Calculated properties

Calculations on NO2 (space group Im-3, #204) (at 1 GPa) with HSE06+D3 yield a lattice constant a of 7.627 Å, a density of 2.066 g/cm³, a mean distance to the nearest neighbour of 1.188 Å, a shortest distance from O to its first shell of neighbours of 1.188 Å, a longest distance from O to its first shell of neighbours of 1.188 Å and a change in volume of -7.713 %. Measurements on NO2 (solid, Im-3) at ambient pressure find a density of 1.979 g/cm³ (78 K). Measurements on NO2 (Im-3) at ambient pressure find a = 7.793 Å (single crystal, 140 K, single-crystal neutron diffraction).

Calculations on ordered GaAs0.8Sb0.2 (space group R3m, #160) (at 3 GPa) with DFT (r2SCAN) yield a lattice constant a of 4.019 Å, a lattice constant c of 49.28 Å, a density of 5.564 g/cm³, a mean distance to the nearest neighbour of 2.437 Å, a shortest distance from Ga to its first shell of neighbours of 2.412 Å and a longest distance from Ga to its first shell of neighbours of 2.605 Å.

Calculations on cobalt nickel germanide (Co2NiGe2) (space group R3m, #160) with DFT (r2SCAN) yield a lattice constant a of 3.879 Å, a lattice constant c of 13.54 Å, a density of 9.086 g/cm³, a mean distance to the nearest neighbour of 2.350 Å, a shortest distance from Co to its first shell of neighbours of 2.321 Å and a longest distance from Co to its first shell of neighbours of 3.039 Å.

With DFT (r2SCAN), we obtain for Zr2InN (space group P63/mmc) (+1% biaxial strain in the (11-20) plane) a lattice constant a of 3.311 Å, a lattice constant c of 15.05 Å, a density of 7.295 g/cm³, a mean distance to the nearest neighbour of 2.493 Å, a shortest distance from Zr to its first shell of neighbours of 2.275 Å and a longest distance from Zr to its first shell of neighbours of 2.294 Å. In the lab, unstrained Zr2InN (MAX phase, P63/mmc) shows a = 3.27, c = 14.83 Å. In the lab, unstrained Zr2InN (P63/mmc) shows a density of 7.53 g/cm³ (theoretical density from lattice parameters).

Calculations on cubic SiP2 with DFT (r2SCAN) yield a lattice constant a of 5.726 Å, a density of 3.186 g/cm³ and a mean distance to the nearest neighbour of 2.237 Å. Measurements on it find a = 5.704 Å (cubic pyrite-type, powder X-ray diffraction).

Calculations on ordered InSe0.25S0.75 (space group Cm, #8) with r2SCAN+D3(BJ) yield a lattice constant a of 16.64 Å, a lattice constant b of 3.916 Å, a lattice constant c of 6.776 Å, a density of 4.815 g/cm³, a mean distance to the nearest neighbour of 2.539 Å and a β of the conventional cell of 97.77 °.

With DFT (r2SCAN), we obtain for Ru2AlP (space group P4/mmm) a lattice constant a of 2.925 Å, a lattice constant c of 5.953 Å, a density of 8.481 g/cm³ and a mean distance to the nearest neighbour of 2.523 Å.

With r2SCAN+D3(BJ), we obtain for BiSb3S4Te2 (space group Cm) (+1% uniaxial strain along [010]) a lattice constant a of 19.23 Å, a lattice constant b of 4.091 Å, a lattice constant c of 7.072 Å, a density of 5.763 g/cm³, a mean distance to the nearest neighbour of 2.759 Å and a shortest distance from Bi to its first shell of neighbours of 2.816 Å.

Calculations on ordered In0.25Ga0.75N (space group Amm2, #38) with DFT (r2SCAN) yield a lattice constant a of 3.269 Å, a lattice constant b of 6.558 Å, a lattice constant c of 9.292 Å, a density of 6.336 g/cm³, a mean distance to the nearest neighbour of 1.972 Å and a shortest distance from In to its first shell of neighbours of 2.094 Å.

With r2SCAN+D3(BJ), we obtain for HfTiSnS6 (space group R3) a lattice constant a of 6.199 Å, a lattice constant c of 17.60 Å, a density of 4.571 g/cm³ and a mean distance to the nearest neighbour of 2.471 Å.

Calculations on CsRbNa2Ti2O6 (space group Amm2) (+1.2% uniaxial strain along [100]) with DFT (r2SCAN) yield a lattice constant a of 5.655 Å, a lattice constant b of 5.946 Å, a lattice constant c of 11.01 Å, a density of 4.091 g/cm³, a mean distance to the nearest neighbour of 2.118 Å and a shortest distance from Cs to its first shell of neighbours of 2.902 Å.

With DFT (r2SCAN), we obtain for LaYCu2S4 (space group P-3m1) (+0.75% biaxial strain in the (11-20) plane) a lattice constant a of 4.267 Å, a lattice constant c of 14.17 Å, a density of 3.619 g/cm³, a mean distance to the nearest neighbour of 2.299 Å, a shortest distance from Y to its first shell of neighbours of 2.791 Å and a longest distance from Y to its first shell of neighbours of 2.805 Å.